Calculations on PdCu7 [Fm-3m] with r2SCAN, with independent particles yield a film extinction coefficient at 193 nm of 1.65, a n_film(193 nm) of 1.10 and a thickness for OD 3 at 193 nm of 68 nm.
Calculations on Cu3PS4 [Pmn21] with r2SCAN+D4 yield a magnetic moment per atom of 0.00 μ_B/atom.
With r2SCAN+rVV10, we obtain for monoclinic RhPt₃Sb₈ [P2/m] a crystal density of 9.92 g cm⁻³, an E_compound − E_competing phases of 10 meV per atom, a cohesive energy (E_coh) of 4.39 eV/atom and a density of states at the Fermi level of 0.20 per eV per atom.
Calculations on tetragonal PaRhAl₅ (001) [P4/mmm] with DFT-r2SCAN yield a γ_surf of 1.63 J/m².
Calculations on monoclinic Y₃U₂Ru₄ (100) [C2/m] with DFT-r2SCAN yield a work function Φ of 3.12 eV.
Calculations on monoclinic Ta₂O₂(Se₂O₅)(SeO₃)₂ [Pc] with r2SCAN+rVV10 yield a V/N of 13.9 Å3/atom.
Calculations on Ruddlesden–Popper Ba₃Sn₂O₇ with DFT-r2SCAN yield a r2SCAN-calculated ε_inf of 4.12.
Calculations on orthorhombic YSc₄O [Cmcm] with DFT-r2SCAN yield a clean-limit London penetration depth (r2SCAN, with any spin-orbit correction) of 105 nm, a ξ_clean (r²SCAN, incl. spin-orbit coupling correction, if any) of 331 nm, a product λ⟨ω²⟩ of EPC constant and mean square phonon frequency in r2SCAN, with any SOC correction of 180 meV² and a logarithmic average phonon frequency ω_log in r2SCAN, including any spin-orbit correction of 15.7 meV.
Calculations on Ti₂InN MAX phase with DFT-PBEsol yield a ρ_ph(300 K) along the most conductive axis of 31.47 μΩ cm, a ratio of the largest to the smallest principal resistivity of 1.00, a resistivity due to phonon scattering at 77 K, calculated with Ziman's formula of 2.63 μΩ cm, a phonon-limited TCR at 300 K of 0.428 % per K, an electron mean free time in the Drude model at 300 K of 14.8 fs and a plasma frequency (PBEsol) of 3.24 eV.
With r2SCAN with independent particles and HSE06's gap, we obtain for orthorhombic BaZnOS [Cmcm] (gap: HSE06, wavelength: 589, thickness: 500) a variation of the optical absorption onset with polarisation of 0.41 eV, an optical absorption coefficient α at 589 nm of 0.00 per μm, a theoretical maximum solar cell efficiency for a film 500 nm thick of 0.2 %, an electronic contribution to the relative permittivity at the independent-particle level of 4.57 and a V-number of 23.2.
With DFT-r2SCAN, we obtain for tetragonal NdAu₆Si₂ [P4/mmm] a V/N of 18.4 Å3/atom.
Calculations on MgSb2O6 [P42/mnm] with DFT-r2SCAN yield a crystal density of 5.99 g cm⁻³, an E_compound − E_competing phases of -139 meV per atom and a cohesive energy (E_coh) of 4.60 eV/atom. Measurements on it find a density of 5.99 g/cm³ (byströmite, calculated from X-ray cell).
With DFT-r2SCAN, we obtain for hexagonal CaZnSn [P6₃mc] a hyperbolic bandwidth of 0.00 eV, a CIELAB chroma C*_ab of 7, a lightness index L* of 85, a CIELAB red–green component of -7, a b* of 2 and a lowest plasma energy E_p over electric-field directions of 1.32 eV.
With DFT-r2SCAN, we obtain for Al4B6O15 [R3] an average sound velocity v_m of 5.77 km/s, a highest acoustic velocity v_max over all propagation directions of 12.02 km/s, a slowest speed of sound in any crystal direction of 4.34 km/s, a Z_ac (polycrystalline) of 24.8 MRayl and a minimum lattice thermal conductivity at 300 K (Cahill model) of 1.63 W/m·K.
With isotropic Eliashberg theory in r2SCAN, we obtain for tetragonal K₂Pd₄P₃ [I-4m2] an isotropic Migdal–Eliashberg critical temperature of 11.2 K.
With DFT-r2SCAN, we obtain for trigonal CaMg₂F₆ [P-31m] a V/N of 12.5 Å3/atom.
With DFT-r2SCAN, we obtain for triclinic Ca₄GeN₄ [P-1] a magnetic moment per atom of 0.00 μ_B/atom.
With an optimally tuned hybrid (PBE-based, with a spin-orbit correction), we obtain for hexagonal NaBeSb [P6₃/mmc] a computed difference between the minimum direct gap and the fundamental gap with the optimally tuned hybrid functional of 0.75 eV.
With r2SCAN+U with independent particles and r2SCAN+U's gap, where absorption reaches 1 per μm, we obtain for triclinic Fe₉O₁₀ [P-1] (remark: by direct transitions alone, 0.13 eV above the indirect gap) a photon energy at which the absorption coefficient reaches 1 μm⁻¹ of 1.30 eV.
Calculations on pseudowollastonite-type SrGeO₃ with r2SCAN+rVV10 yield a computed VBM–CBM gap of 4.06 eV. In the lab, it shows a band gap of 5.2 eV (optical transmission).
Calculations on orthorhombic InAlN₂ [Pna2₁] with r2SCAN, for one domain at 0 K yield a magnitude of the longitudinal piezoelectric coefficient d_33 along c of 5.4 pC/N.
Calculations on L12 PaIr₃ with Ziman's formula (on r2SCAN's electron-phonon coupling, with PBEsol's spin-orbit correction) yield a r2SCAN phonon-limited temperature coefficient of resistivity α at 300 K with any correction for spin-orbit coupling of 0.353 % per K.
With DFT-r2SCAN, we obtain for tetragonal Cd₂AsI [I-42d] (temperature: 300) a c-axis lattice thermal conductivity at 300 K from the Boltzmann transport equation with r2SCAN of 0.62 W/m·K and a r2SCAN isotope effect P = (κ_pure − κ_nat)/κ_nat on the lattice thermal conductivity at 300 K of 0.12 %.
Calculations on orthorhombic Ba₂ZnSb₂ [Ibam] with DFT-HSE06 yield a highest principal lattice thermal conductivity at 300 K from the Peierls–Boltzmann equation with the HSE06 hybrid functional of 1.55 W/m·K.
Calculations on perovskite CaMnO₃ (100) [Pnma] with r2SCAN+U yield a γ_surf of 1.39 J/m².
With DFT-r2SCAN, we obtain for the (10-12) surface of LaAl2Si2 [P-3m1] a work function Φ of 4.09 eV.
Calculations on Sc2OsIr [Fm-3m] with DFT-r2SCAN yield a r2SCAN electron-phonon resistivity at 300 K in the lowest-resistivity direction of 3.28 μΩ cm.
Calculations on orthorhombic Sr₂MnS₃ [Pnma] with r2SCAN+rVV10 yield a maximum local magnetic moment of 4.04 Bohr magnetons, a μ_0M of 0.00 T and an energy gain of the FM state over the most stable alternative spin configuration of -72 meV per magnetic atom.
Calculations on tetragonal Ba₄Bi₂I [I-42d] with r2SCAN+rVV10 yield a maximum local magnetic moment of 0.07 Bohr magnetons, a μ_0M of 0.04 T, a magnitude of the spin polarisation P at the Fermi energy of 83 % and an energy gain of the FM state over the most stable alternative spin configuration of 9 meV per magnetic atom.
With Boltzmann equation in r2SCAN+rVV10, with Sb's mass set to 31, we obtain for In4SbP3 [P-43m] (temperature: 300, mass of: Sb, mass: 31.0) an orientation-averaged phonon thermal conductivity at 300 K from the Boltzmann transport equation using r²SCAN and a modified mass for one element of 29.58 W/m·K, a largest eigenvalue of κ_lat (r2SCAN, phonon BTE, T = 300 K, one element's mass altered) of 29.58 W/m·K, a κ_lat along the lowest-conductivity axis (T = 300 K, BTE, r²SCAN, mass of one atomic species changed) of 29.58 W/m·K, a r2SCAN-BTE phonon thermal conductivity anisotropy factor (highest/lowest direction) at 300 K after changing the atomic mass of one element of 1.00, a κ_lat (avg., isotopically pure, 300 K, r2SCAN-BTE, mass of one element modified) of 29.73 W/m·K and an average frequency-normalised phonon broadening at 300 K from Boltzmann transport in r2SCAN with a modified mass for one element of 0.33 %.
Calculations on tetragonal Hf₃Ir [I-42m] with G0W0 from r2SCAN yield an inelastic lifetime τ of 2 eV electrons in the G0W0 approximation of 4.88 fs, a G0W0 electron inelastic mean free path at 2 eV of 0.7 nm, a G0W0 electron inelastic mean free path at 5 eV of 0.3 nm, a quasihole lifetime at 2 eV from one-shot GW of 2.7 fs and an inelastic scattering length of holes at 2 eV in the G0W0 approximation of 0.8 nm.
With DFT-r2SCAN, we obtain for tetragonal Ti₂Be₂Ga [P4/mbm] a V/N of 12.9 Å3/atom.